At the r2SCAN level, Ca1 O6 V2 (space group C2/m, no. 12) (uniaxially strained by +0.5% along [001]) (remark: without LO-TO splitting) shows a highest Γ-point phonon frequency of 1002 cm^-1. In the lab, unstrained Ca1 O6 V2 (C2/m) shows a highest zone-centre phonon of 958 cm⁻¹ (powder, Raman spectroscopy).
According to r2SCAN, Cd1 Te2 Zn1 (space group Pmm2, no. 25) (biaxial ε∥ = +1%, (001) plane) (remark: without LO-TO splitting) has a highest Γ-point phonon frequency of 184 cm^-1.
At the MACE-MPA-0 (machine-learned potential) level, La2 Li1 O2 S4 Ta1 (space group P1, no. 1) (remark: without LO-TO splitting) shows a highest Γ-point phonon frequency of 632 cm^-1.
At the PBEsol level, NaInCl4 (space group I-4) (remark: without LO-TO splitting) shows a highest Γ-point phonon frequency of 318 cm^-1.